[DFT-PBEsol] rhombohedral ZrHf4C5 in No. 166: cell volume per atom = 12.3 Å³/atom
[LDA+U] trigonal ZnMgO2 in No. 156, +1.5% biaxial strain in the (0001) plane, other dimensions held: computed Eg (direct) = 2.120 eV [measured: ZnMgO2 (alloy, P63mc): band gap 4.5 eV (film)]
[PET-MAD-S 1.6 (machine-learned potential)] rutile-type IrO2, at 2 GPa: cell volume per atom = 10.6 Å³/atom [measured: IrO2 (P42/mnm) at ambient pressure: volume 10.68 Å³/atom (diffraction)]
[DFT-PBEsol] cubic Ca4Te3Se in No. 221: lowest zone-center optical phonon frequency (negative if imaginary) = 55.45 cm⁻¹, relative permittivity εr (electronic contribution, averaged over directions) = 6.706, long-wavelength index of refraction (isotropic average) = 2.590, signed birefringence (nε − nω) = 0.000
[SevenNet-l3i5 (machine-learned potential)] rhombohedral CuGaInO4 in No. 160, -2% uniaxial strain along [0001]: elastic strain energy = 1.089 meV per atom, σ_uniaxial (tensile > 0) = -1.572 GPa
[SevenNet-0 (machine-learned potential)] trigonal Nb2GeO6 in No. 164: C44 = 95.92 GPa, isotropic Poisson ratio (VRH) = 0.289, longitudinal sound velocity vl (polycrystalline) = 6.748 km s⁻¹, S-wave velocity of the polycrystalline material = 3.677 km s⁻¹, Debye temperature (elastic) = 547.4 K
[SevenNet-l3i5 (machine-learned potential)] monoclinic SnGe2Si3N8 in No. 5, -2% biaxial strain in the (001) plane: cell volume per atom = 11.0 Å³/atom
[DFT-PBE] cubic InNi2Sb in No. 225: enthalpy of formation = 0.14 eV atom⁻¹
[DFT-PBE] hexagonal MoN in No. 194, on the lattice of NbN: near-Fermi-level density of states (DOS, window half-width ≈ 0.2 eV) = 0.919 states/eV per atom, Fermi velocity averaged over the Fermi surface = 3.348 10⁵ m/s, G_VRH = 81.13 GPa, E_VRH = 220.5 GPa, C11 = 409.7 GPa, C12 = 205.3 GPa [measured: unstrained MoN (P63mc): shear modulus 190 GPa (ultrasonic sound velocities)]
[DFT-PBEsol] L10 PdMn in No. 123, +4.5% shear strain between [100] and [001]: magnetization M = 0.00 μB/atom
[DFT-PBEsol] rhombohedral Ga2CaGeO6 in No. 148, at 3 GPa (remark: doubtful): direction-averaged hole mass mh (harmonic mean) = 1.629 mₑ
[PBE0] orthorhombic In5NP3As in No. 44: computed Eg (direct) = 1.099 eV
[LAK] monoclinic NbTaN2 in No. 10, at 6 GPa: near-Fermi-level density of states (DOS, window half-width ≈ 0.4 eV) = 0.367 states/eV per atom
[GFN1-xTB (tight binding)] In4GaAlN6 in P3m1, -1% uniaxial strain along [11-20]: cell volume per atom = 15.6 Å³/atom
[DFT-PBE] monoclinic GeSi2C2Sn in No. 8: computed bandgap energy = 0.00 eV
[LAK] shandite-type Sn2Ni3S2 in No. 166, at 15 GPa: near-Fermi-level density of states (DOS, window half-width ≈ 0.2 eV) = 0.349 states/eV per atom
[DFT-r2SCAN] AlPN2, sheet, +0.8% biaxial strain in its plane: electron band mass = 0.29 mₑ
[HSE06@PBE] Hf4SSe7 in P3m1: computed bandgap energy = 1.18 eV
[DFT-PBEsol] hexagonal VAl in No. 187, -0.75% biaxial strain in the (0001) plane: cell volume per atom = 14.0 Å³/atom
[DFT-PBEsol] hexagonal InNi4 in No. 187: near-Fermi-level density of states (DOS, window half-width ≈ 0.2 eV) = 1.496 states/eV per atom, spin polarization ratio near the Fermi energy = -65.13 %, largest local spin magnetic moment μ_spin = 0.722 μ_B
[DFT-r2SCAN] MgAlPO5 in P21/c, +1.12% shear strain between [010] and [001]: elastic strain energy = 0.238 meV per atom, σ_shear = 0.547 GPa
[DFT-PBEsol] rhombohedral InBPSb in No. 160: direction-averaged hole mass mh (harmonic mean) = 0.152 mₑ, G_VRH = 46.25 GPa, E_VRH = 115.6 GPa, C11 = 141.9 GPa, C12 = 41.02 GPa
[SevenNet-l3i5 (machine-learned potential)] orthorhombic NiFe3B4 in No. 44, +2.4% biaxial strain in the (010) plane, other dimensions held: elastic strain energy = 10.70 meV per atom, mean in-plane stress (negative in compression) = 8.594 GPa
[DFT-PBE] Ba2ZrPbO6 in P4/mmm, +2% uniaxial strain along [001], other dimensions held (remark: doubtful: the gap is so narrow that the bands may be crossed or inverted): computed bandgap energy = 0.14 eV